DFT results

Ni (Fm-3m), double counting: fixed, kelvin: 600, wavelength: 555
functional: r2SCAN+DMFT at 600 K with a fixed double counting
band gap in the paramagnetic state (DMFT optics): 0.0 eV
DMFT-calculated reflectivity R at λ = 555 nm: 61 %
α(555 nm) from DMFT: 76.3 per μm
∫σ_DMFT(ω)dω/∫σ_band(ω)dω for ħω below 0.5 eV: 70 %
fraction of incident solar energy absorbed by the flat metal surface in DMFT: 31 %
T_vis of a 10 nm metal film from DMFT: 29 %
expt.: Ni (Fm-3m): band gap 0 eV (a metal, no gap)